Calculated properties

Co3NiGeSi3 (No. 6) by revTPSS (remark: doubtful: it includes the strain energy of another functional's geometry) => formation energy -0.5 eV per atom
Cd7S3Se2Te2 (No. 44), +1% biaxial strain in the (010) plane, other dimensions held by GGA-PBE => average nearest-neighbor distance 2.655 Å, smallest first-neighbour distance of sulfur 2.586 Å, longest S bond length in the first coordination shell 2.642 Å
Al4Sb3As (No. 215) by SevenNet-0 (machine-learned potential) => volume 28 Å³/atom
HFeO2 (No. 15) by r²SCAN => max. atomic spin moment ms 3.992 Bohr magnetons; vs experiment: HFeO2 (Pnma): ordered moment 3.8 μB (powder, for Fe, quoted from Bocquet and Kennedy)
BaZrS3 (No. 194), on the lattice of BaZrSe3 by GGA-PBE => electron effective mass 0.28 m0
Li5NbO5 (No. 12) by GGA-PBE => volume 10 Å³/atom
β-cristobalite SiO2 (I-42d), +1.5% biaxial strain in the (001) plane by GGA-PBE => lowest optical phonon frequency at Γ (imaginary shown as negative) 108.0 1/cm, mean high-frequency relative permittivity 2.172, polarization-averaged long-wavelength refractive index 1.474, birefringence (ne − no) -0.002; vs experiment: unstrained SiO2 (amorphous): electronic permittivity 2.25, refractive index 1.46 (glass); unstrained SiO2 (phase not stated): size of the birefringence 0.009
KLaHf2O6 (No. 25) by GGA-PBEsol => unit-cell parameter a 4.064 Å, unit cell dimension b 8.219 Å, lattice constant c 4.083 Å, density 7.682 g/cm³, average nearest-neighbor distance 2.173 Å
Y2O3 (No. 60) by MACE-MPA-0 (machine-learned potential) => bulk modulus B0 143 GPa; vs experiment: Y2O3 (Ia-3): bulk modulus 146 GPa (powder, equation of state)
Mn3Co6Ga2Sn (No. 164) by GGA-PBEsol => formation energy -0.2 eV per atom
TaMo (No. 65) by GGA-PBE => N(E) within ~0.2 eV of EF 0.713 states/eV per atom, mean carrier speed at the Fermi energy 6.593 10⁵ m/s
B1 ZrN, +1.6% biaxial strain in the (001) plane by PET-OMAD-S (machine-learned potential) => strain energy Es 10.38 meV/atom, average in-plane stress (tensile positive) 8.514 GPa
Y2Ga2AlN5 (No. 166) by MACE-MPA-0 (machine-learned potential) => shear modulus (VRH average) 64.13 GPa, E_Hill 171.5 GPa, C11 289.2 GPa, C12 129.7 GPa, C13 85.60 GPa, C33 404.8 GPa
Zn2HfSiO6 (R3), at 4 GPa by WC => calculated Eg (direct) 3.556 eV
K5PS4Cl2 (No. 38), on the lattice of Ag5PS4Cl2 by r²SCAN => hole effective mass (harmonic mean over directions) 1.179 m0
HfZrTiSe6, sheet, +0.75% biaxial strain in its plane by RPBE => electron affinity χ 5.2 eV
Ni9Al3C (P4/mmm) by LDA => N(E) within ~0.4 eV of EF 0.642 states/eV per atom
Sn2BiTaO6 (No. 225) by LDA => electron effective mass 0.30 m0
In2Ga3AlN6 (P3m1) by PET-OMAD-S (machine-learned potential) => volume 13 Å³/atom
Cs2Pt3S2Se2 (Fmm2), +2% biaxial strain in the (001) plane, other dimensions held by PET-OMAD-S+D3(BJ) (machine-learned potential) => strain energy Es 6.629 meV/atom, average in-plane stress (tensile positive) 2.020 GPa
CuSnO2 (No. 129) by LDA => volume 13 Å³/atom
Zr3GeO8 (No. 121) by GGA-PBEsol => formation energy -3.1 eV per atom
Co2NiPt2CuAl6 (No. 25), +0.8% uniaxial strain along [001] by GGA-PBEsol => N(E) within ~0.4 eV of EF 0.388 states/eV per atom, strain energy Es 0.454 meV/atom, uniaxial stress (tension positive) 1.550 GPa
InGa2AlSb4 (Cm) by GGA-PBE => calculated Eg (direct) 0.219 eV
Tl2MnGeTe4 (No. 121), +2.4% biaxial strain in the (001) plane by GGA-PBEsol => out-of-plane strain normal to (001) -1.726 %
Cd5SeTe4 (No. 160), -1.2% biaxial strain in the (0001) plane by PET-OMat-S (machine-learned potential) => volume 34 Å³/atom
TiSSe, atomically thin sheet, on the lattice of SnSSe by GGA-PBE => calculated Eg (direct) 0.348 eV
PbCdS2 (Amm2) by rev-vdW-DF2 => calculated bandgap 0.0 eV
beta-MnNi, +2.4% biaxial strain in the (110) plane, other dimensions held by GGA-PBE (remark: not the ground state) => average nearest-neighbor distance 2.528 Å, smallest first-neighbour distance of nickel 2.528 Å, longest Ni bond length in the first coordination shell 2.568 Å
SrHfO3 (No. 160) by LAK (remark: doubtful) => volume 14 Å³/atom
Yb2SnTiO6 (No. 123), on the lattice of Eu2SnTiO6 by GGA-PBEsol (remark: 4f levels left out) => calculated Eg (direct) 2.372 eV
Al6Sb5As (Pm), +3% uniaxial strain along [100], other dimensions held by r²SCAN => electron effective mass 0.15 m0